- Ni7Ti5 [P-3m1]: PET-OMat-S (machine-learned potential) single-crystal elastic constant C44 46.58 GPa, Poisson's ratio νH in the Hill approximation 0.317, speed of sound (longitudinal, polycrystalline) 6.105 km/s, isotropic aggregate VS 3.163 km/s, Debye temperature derived from elastic moduli 447.6 K
- Al2CuLiSe4 [I-42m]: PBEsol+D3 single-crystal elastic constant C44 26.51 GPa, Poisson's ratio νH in the Hill approximation 0.341, speed of sound (longitudinal, polycrystalline) 4.611 km/s, isotropic aggregate VS 2.267 km/s, Debye temperature derived from elastic moduli 272.4 K
- PtK2RbO4 [I-4m2]: MACE-MPA-0 (machine-learned potential) single-crystal elastic constant C44 10.50 GPa, Poisson's ratio νH in the Hill approximation 0.279, speed of sound (longitudinal, polycrystalline) 3.375 km/s, isotropic aggregate VS 1.869 km/s, Debye temperature derived from elastic moduli 228.4 K
- AgBaSi [P6_3/mmc]: PET-OMAD-S (machine-learned potential) single-crystal elastic constant C44 20.10 GPa, Poisson's ratio νH in the Hill approximation 0.325, speed of sound (longitudinal, polycrystalline) 3.625 km/s, isotropic aggregate VS 1.846 km/s, Debye temperature derived from elastic moduli 205.4 K
- AlZr2 [Cmcm]: MACE-MPA-0 (machine-learned potential) single-crystal elastic constant C44 53.93 GPa, Poisson's ratio νH in the Hill approximation 0.283, speed of sound (longitudinal, polycrystalline) 5.584 km/s, isotropic aggregate VS 3.070 km/s, Debye temperature derived from elastic moduli 372.7 K
- FeNb3Zr2 [R-3m]: MACE-MPA-0 (machine-learned potential) (remark: doubtful: it relaxed to a cell whose proportions differ from the given one's by over 8%) single-crystal elastic constant C44 48.41 GPa, Poisson's ratio νH in the Hill approximation 0.350, speed of sound (longitudinal, polycrystalline) 5.102 km/s, isotropic aggregate VS 2.451 km/s, Debye temperature derived from elastic moduli 308.6 K
- In3BN4 [P6_3mc]: PET-OMAD-S (machine-learned potential) single-crystal elastic constant C44 67.11 GPa, Poisson's ratio νH in the Hill approximation 0.302
- GaCuPt2Sr [I-4m2]: SevenNet-0 (machine-learned potential) single-crystal elastic constant C44 7.08 GPa, Poisson's ratio νH in the Hill approximation 0.443, speed of sound (longitudinal, polycrystalline) 3.265 km/s, isotropic aggregate VS 1.045 km/s, Debye temperature derived from elastic moduli 131.0 K
- Zn2Cu4Ca [I4/mmm]: PET-OMAD-S (machine-learned potential) single-crystal elastic constant C44 29.13 GPa, Poisson's ratio νH in the Hill approximation 0.326, speed of sound (longitudinal, polycrystalline) 4.472 km/s, isotropic aggregate VS 2.275 km/s, Debye temperature derived from elastic moduli 313.1 K
- WTi2Ge2 [P4/mbm]: PET-OMat-S (machine-learned potential) single-crystal elastic constant C44 105.6 GPa, Poisson's ratio νH in the Hill approximation 0.264, speed of sound (longitudinal, polycrystalline) 5.660 km/s, isotropic aggregate VS 3.206 km/s, Debye temperature derived from elastic moduli 423.7 K
- CuTiSb [I4/mmm]: PET-OMAD-S (machine-learned potential) single-crystal elastic constant C44 39.97 GPa, Poisson's ratio νH in the Hill approximation 0.297, speed of sound (longitudinal, polycrystalline) 4.918 km/s, isotropic aggregate VS 2.641 km/s, Debye temperature derived from elastic moduli 343.3 K
- Bi2SnInNi2 [P4_2/mcm]: PET-OMat-S (machine-learned potential) single-crystal elastic constant C44 8.77 GPa, highest zone-center phonon frequency of the computed cell 152.4 cm⁻¹, enthalpy of mixing ΔH_mix from the P42/mcm end members Ni2InSn3 and Ni2InBi3 30.46 meV per atom, Poisson's ratio νH in the Hill approximation 0.387, speed of sound (longitudinal, polycrystalline) 3.180 km/s, isotropic aggregate VS 1.363 km/s
- Sc3ZnAl3Ge2 [P-62m]: MACE-MPA-0 (machine-learned potential) single-crystal elastic constant C44 69.23 GPa, Poisson's ratio νH in the Hill approximation 0.260, speed of sound (longitudinal, polycrystalline) 5.986 km/s, isotropic aggregate VS 3.407 km/s, Debye temperature derived from elastic moduli 432.6 K
- Zn2HgCd2Se5 [R3m]: Stillinger-Weber (force field) single-crystal elastic constant C44 22.26 GPa, Poisson's ratio νH in the Hill approximation 0.299, speed of sound (longitudinal, polycrystalline) 3.923 km/s, isotropic aggregate VS 2.101 km/s, Debye temperature derived from elastic moduli 236.9 K
- TiV [P4/nmm]: MEAM (force field) single-crystal elastic constant C44 106.1 GPa, Poisson's ratio νH in the Hill approximation 0.154, speed of sound (longitudinal, polycrystalline) 7.579 km/s, isotropic aggregate VS 4.845 km/s, Debye temperature derived from elastic moduli 630.5 K [experiment: TiV (alloy, Im-3m): Debye temperature 262 K (calorimetric, low-temperature specific heat)]
- CoLiRb2Cl6 [P-3m1]: PET-OMat-S (machine-learned potential) single-crystal elastic constant C44 0.95 GPa, Poisson's ratio νH in the Hill approximation 0.323, speed of sound (longitudinal, polycrystalline) 2.348 km/s, isotropic aggregate VS 1.201 km/s, Debye temperature derived from elastic moduli 134.5 K
- Ag5LaF8 [I-4m2]: PET-MAD-S 1.6 (machine-learned potential) single-crystal elastic constant C44 3.42 GPa, Poisson's ratio νH in the Hill approximation 0.447
- CuGa2AsTe2 [F222]: GGA-PBEsol (remark: doubtful: it relaxed to a cell whose proportions differ from the given one's by over 8%) single-crystal elastic constant C44 38.57 GPa, Poisson's ratio νH in the Hill approximation 0.291, speed of sound (longitudinal, polycrystalline) 4.146 km/s, isotropic aggregate VS 2.253 km/s, Debye temperature derived from elastic moduli 254.1 K
- MnLiTl2H6 [P-3m1]: MACE-MPA-0 (machine-learned potential) single-crystal elastic constant C44 2.04 GPa, Poisson's ratio νH in the Hill approximation 0.326, speed of sound (longitudinal, polycrystalline) 1.973 km/s, isotropic aggregate VS 1.002 km/s, Debye temperature derived from elastic moduli 141.7 K
- NbTi2Ge2 [P4/mbm]: SevenNet-0 (machine-learned potential) single-crystal elastic constant C44 40.70 GPa, Poisson's ratio νH in the Hill approximation 0.363, speed of sound (longitudinal, polycrystalline) 5.348 km/s, isotropic aggregate VS 2.483 km/s, Debye temperature derived from elastic moduli 327.1 K
- Pt5Fe4Nb [P4/mmm]: MACE-MPA-0 (machine-learned potential) single-crystal elastic constant C44 116.8 GPa, Poisson's ratio νH in the Hill approximation 0.320, speed of sound (longitudinal, polycrystalline) 4.753 km/s, isotropic aggregate VS 2.446 km/s, Debye temperature derived from elastic moduli 334.7 K
- IrCo2Pt [P4/nmm]: MACE-MPA-0 (machine-learned potential) single-crystal elastic constant C44 147.9 GPa, Poisson's ratio νH in the Hill approximation 0.297, speed of sound (longitudinal, polycrystalline) 5.138 km/s, isotropic aggregate VS 2.760 km/s, Debye temperature derived from elastic moduli 387.9 K
- Zr2Si2TeS [P4mm]: r²SCAN single-crystal elastic constant C44 54.57 GPa, Poisson's ratio νH in the Hill approximation 0.172, speed of sound (longitudinal, polycrystalline) 5.297 km/s, isotropic aggregate VS 3.334 km/s, Debye temperature derived from elastic moduli 403.2 K
- Ni2CoCr [P4/mmm]: PET-OMat-S (machine-learned potential) single-crystal elastic constant C44 149.5 GPa, Poisson's ratio νH in the Hill approximation 0.260, speed of sound (longitudinal, polycrystalline) 6.264 km/s, isotropic aggregate VS 3.566 km/s, Debye temperature derived from elastic moduli 531.9 K
- GaB5P6 [P3m1]: MACE-MPA-0 (machine-learned potential) single-crystal elastic constant C44 63.85 GPa, Poisson's ratio νH in the Hill approximation 0.263, hardness (Vickers, empirical estimate) 11.26 GPa
- Sc5SiS4 [I4/m]: PET-MAD-S 1.6 (machine-learned potential) single-crystal elastic constant C44 48.86 GPa, highest zone-center phonon frequency of the computed cell 390.1 cm⁻¹, Poisson's ratio νH in the Hill approximation 0.212, speed of sound (longitudinal, polycrystalline) 7.133 km/s, isotropic aggregate VS 4.312 km/s, Debye temperature derived from elastic moduli 538.1 K
- Al2PtSr [R-3m]: MACE-MPA-0 (machine-learned potential) single-crystal elastic constant C44 21.71 GPa, Poisson's ratio νH in the Hill approximation 0.289, speed of sound (longitudinal, polycrystalline) 4.455 km/s, isotropic aggregate VS 2.426 km/s, Debye temperature derived from elastic moduli 281.3 K
- Rh3Ga2S2 [R-3m]: PET-OMat-S (machine-learned potential) single-crystal elastic constant C44 63.32 GPa, highest zone-center phonon frequency of the computed cell 435.9 cm⁻¹, Poisson's ratio νH in the Hill approximation 0.254, speed of sound (longitudinal, polycrystalline) 5.317 km/s, isotropic aggregate VS 3.054 km/s, Debye temperature derived from elastic moduli 398.7 K
- MgKRbH4 [I4mm]: PET-MAD-S 1.6 (machine-learned potential) single-crystal elastic constant C44 15.48 GPa, Poisson's ratio νH in the Hill approximation 0.162, speed of sound (longitudinal, polycrystalline) 4.645 km/s, isotropic aggregate VS 2.950 km/s, Debye temperature derived from elastic moduli 380.8 K
- Hf2YBa3O9 [P-3m1]: MACE-MPA-0 (machine-learned potential) single-crystal elastic constant C44 57.33 GPa, Poisson's ratio νH in the Hill approximation 0.296
- AlAg4Sc5 [P4/mmm]: PET-MAD-S 1.6 (machine-learned potential) single-crystal elastic constant C44 54.25 GPa, Poisson's ratio νH in the Hill approximation 0.290, speed of sound (longitudinal, polycrystalline) 4.728 km/s, isotropic aggregate VS 2.572 km/s, Debye temperature derived from elastic moduli 315.2 K
- Ga2ZnPdSc4 [R-3m]: SevenNet-0 (machine-learned potential) single-crystal elastic constant C44 11.61 GPa, Poisson's ratio νH in the Hill approximation 0.418, speed of sound (longitudinal, polycrystalline) 4.263 km/s, isotropic aggregate VS 1.604 km/s, Debye temperature derived from elastic moduli 203.6 K